DFT results

orthorhombic Mn<sub>2</sub>Rh (Pnma, orthorhombic) by r2SCAN => volume 14.0 Å³ per atom
LaGeCl7 (P-3) by HSEsol => volume 42.0 Å³ per atom
hexagonal Sc<sub>3</sub>IrAl<sub>3</sub>Si<sub>2</sub> (P-62m, hexagonal) by PBE => volume 17.2 Å³ per atom
orthorhombic AgSn<sub>2</sub>SbSe<sub>4</sub> (Cmmm, orthorhombic) by HSEsol => volume 24.6 Å³ per atom
rhombohedral Ti<sub>3</sub>Ni<sub>7</sub>Al<sub>5</sub> (R3m, rhombohedral) by PBE => volume 13.3 Å³ per atom
trigonal Hf(TeO<sub>3</sub>)<sub>2</sub> (P-3, trigonal) by PBE => volume 21.7 Å³ per atom
monoclinic rubidium indium diselenide (C2/c, monoclinic) by r²SCAN+rVV10 => volume 33.1 Å³ per atom [lab value: volume = 32.77 Å³/atom (diffraction)]
tetragonal HgFeS<sub>2</sub> (I-42d, tetragonal) by r2SCAN => volume 22.3 Å³ per atom